First-principles data

compound & space group & case & lab value & theory & remark & result \\
\hline
Ga7CCl12 & R-3 & pressure: 2 GPa & - & PBE & - & change in volume -5.777 % \\
cubic perovskite lead metastannate & Pm-3m & - & PbSnO3 (Fd-3m): volume = 15.39 Å³/atom (diffraction) & PBEsol & - & volume 13.8 Å³ per atom \\
BN (boron nitride) & P-6m2 & -0.5% [11-20] uniaxial strain & BN (hexagonal (layered), P63/mmc): smallest direct gap = 6.42 eV (film, 300 K, photocurrent excitation spectroscopy) & GFN1-xTB (tight binding) & - & calculated smallest direct gap 3.986 eV \\
SnSi4C5 & R3m & - & - & PBEsol & - & hole mass (harmonic mean over directions) 0.595 m_e \\
Al2GaPAs2 & Cm & - & - & PBEsol & doubtful & mean electron effective mass 0.33 electron masses \\
SnCs4GeCl12 & R-3m & - & - & PBEsol & - & lowest optical phonon at the zone centre (negative if imaginary) 26.57 cm⁻¹; mean electronic relative permittivity 2.985; long-wavelength refractive index (mean over directions) 1.728 \\
AgV6O15 & Cm & - & - & PBE+U & - & volume 12.6 Å³ per atom \\
VLaO2S & P4/mmm & pressure: 4 GPa & - & r²SCAN & doubtful & largest spin moment on one atom 1.596 μB \\